According to DFT-r2SCAN, MgLuCu₃Ag intermetallic [R3m, rhombohedral] has a near-Fermi-level density of states (DOS, window half-width ≈ 0.2 eV) of 0.468 states/eV per atom. At the HSE03 level, fluorite-type SrCl₂ [Fm3̄m, cubic] (+2.4% (111) biaxial strain) shows a theoretical VBM–CBM gap of 6.27 eV. Experimentally, unstrained SrCl2 (Fm-3m) has a band gap of 7.5 eV (Cl K and L2). At the DFT-r2SCAN level, Sr2Ta2O7 [Cmcm] (at 20 GPa) shows a lattice parameter along the a axis of 3.879 Å, a lattice parameter b of 25.13 Å, a lattice constant c of 5.502 Å, a calculated density of 8.037 g cm⁻³ and a mean NN distance of 1.986 Å. Experimentally, Sr2Ta2O7 (Cmcm) has a = 3.938, b = 27.199, c = 5.693 Å (on the paper's own axes). At the DFT (LDA) level, TeS₂ [R3̄m, rhombohedral] (-3% biaxial (0001) strain at constant perpendicular cell length) (remark: without LO-TO splitting) shows a top zone-centre optical mode of 319 cm-1. At the DFT-HSE06 level, sodium zinc aluminum telluride (NaZn₂AlTe₄) [I4̄2m, tetragonal] shows a bulk modulus K of 38 GPa. According to DFT-HSE06, LaPtSi3 [I4mm] has a near-Fermi-level density of states (DOS, window half-width ≈ 0.2 eV) of 0.209 states/eV per atom. According to PET-OMAD-S (machine-learned potential), InMg₂NaSe₂S₂ [Fmm2, orthorhombic] has a speed of sound (shear waves, polycrystal) of 1.879 km s⁻¹ and a θD from the mean sound velocity of 212.7 K. At the rVV10 level, titanium tin sulfide (TiSnS₄) [P3m1, trigonal] (-3% (0001) biaxial strain) shows a lowest zone-center optical phonon frequency (negative if imaginary) of 22.80 cm-1. According to PET-OMAD-S+D3(BJ) (machine-learned potential), InGeSbS [P3m1, trigonal] has a V/N of 25.7 Å³ per atom. At the DFT-PBEsol level, Nb4ZnGeC2 [P-6m2] shows a V/N of 14.2 Å³ per atom. According to DFT-HSE06, Ca₄AsP₁₁ [P1, triclinic] has a theoretical VBM–CBM gap of 1.83 eV. At the DFT-PBEsol level, Ca2NBr [R3m] shows a second-order elastic constant C33 of 118.4 GPa, a second-order elastic constant C44 of 22.09 GPa, a Poisson's ratio (Hill) of 0.259, a polycrystalline longitudinal sound velocity of 5.356 km s⁻¹, a speed of sound (shear waves, polycrystal) of 3.053 km s⁻¹ and a θD from the mean sound velocity of 372.4 K. At the DFT-PBEsol level, Nb₃Mo₃AgAl intermetallic [Pmm2, orthorhombic] shows a near-Fermi-level density of states (DOS, window half-width ≈ 0.2 eV) of 1.108 states/eV per atom. At the DFT-HSE06 level, BaY₃ intermetallic [P4/mmm, tetragonal] (remark: doubtful: it includes the strain energy of another functional's geometry) shows a ΔEf of 0.20 eV/atom. According to DFT (LDA), Zn₄CaSe₄Te [Imm2, orthorhombic] (sheared by +3% between the [100] and [010] axes) has an energy relative to the unstrained structure of 0.722 meV per atom and a shear component of the stress tensor of 0.305 GPa. At the PET-OMat-S (machine-learned potential) level, RhAg₂ intermetallic [I4/mmm, tetragonal] (remark: without LO-TO splitting) shows a top zone-centre optical mode of 176 cm-1. At the SCAN level, lithium silver lead chloride (LiAgPb₂Cl₆) [R3, rhombohedral] (remark: doubtful: it includes the strain energy of another functional's geometry) shows a ΔEf of -1.32 eV/atom. At the AM05 level, β-GaCo shows a V/N of 11.4 Å³ per atom. When it is measured, the volume is 11.98 Å³/atom (diffraction). According to optB86b-vdW, V2Au [C2/m] has a theoretical VBM–CBM gap of 0.00 eV. At the DFT-PBEsol level, Ir₂Ni intermetallic [Immm, orthorhombic] shows a near-Fermi-level density of states (DOS, window half-width ≈ 0.2 eV) of 1.110 states/eV per atom, a ⟨vF⟩ of 3.647 10⁵ m/s, a Hill-averaged shear modulus GH of 172.8 GPa, an aggregate Young's modulus Y (VRH) of 442.9 GPa, a Poisson's ratio (Hill) of 0.282 and a polycrystalline longitudinal sound velocity of 5.473 km s⁻¹. At the DFT-HSE06 level, KAcSnPbSe4 [I-4m2] shows a V/N of 30.7 Å³ per atom. According to DFT (LDA), magnesium cadmium chloride (MgCd₂Cl₆) [C2/m, monoclinic] has a ΔEf of -1.52 eV/atom. According to SevenNet-l3i5 (machine-learned potential), YSeO [Cmce, orthorhombic] (remark: without LO-TO splitting) has a top zone-centre optical mode of 476 cm-1. According to DFT-PBEsol, KRb₃Sr₄Bi₄ intermetallic [I4mm, tetragonal] (+2.4% (001) biaxial strain) has a lowest zone-center optical phonon frequency (negative if imaginary) of 18.75 cm-1. At the WC level, rhodium silicide (RhSi₂) [Fm3̄m, cubic] (remark: without LO-TO splitting) shows a top zone-centre optical mode of 286 cm-1. At the rSCAN level, TiRh₂Al₃ intermetallic [P4/mmm, tetragonal] shows a near-Fermi-level density of states (DOS, window half-width ≈ 0.2 eV) of 0.401 states/eV per atom. At the r²SCAN+SOC level, hafnium aluminum silicide (HfAlSi) [Fdd2, orthorhombic] shows a near-Fermi-level density of states (DOS, window half-width ≈ 0.2 eV) of 0.625 states/eV per atom. At the DFT-HSE06 level, CsRbO2Cl [Cm] (remark: without LO-TO splitting) shows a top zone-centre optical mode of 1262 cm-1. At the HSE06+BSE level, cesium sodium magnesium selenide (CsNaMgSe₂) [I4̄m2, tetragonal] shows a median photon energy of the optical transitions of 5.227 eV. At the PET-OMat-S (machine-learned potential) level, NiSn2 [I4/mcm] shows a second-order elastic constant C44 of 19.98 GPa, a Poisson's ratio (Hill) of 0.347, a polycrystalline longitudinal sound velocity of 3.814 km s⁻¹, a speed of sound (shear waves, polycrystal) of 1.847 km s⁻¹ and a θD from the mean sound velocity of 230.1 K. According to DFT-r2SCAN, yttrium sulfide (Y₂S₃) [C2/c, monoclinic] has a static relative permittivity of 15.6. According to DFT-r2SCAN, Ge₄Si [C2/m, monoclinic] has a ΔEf of 0.01 eV/atom.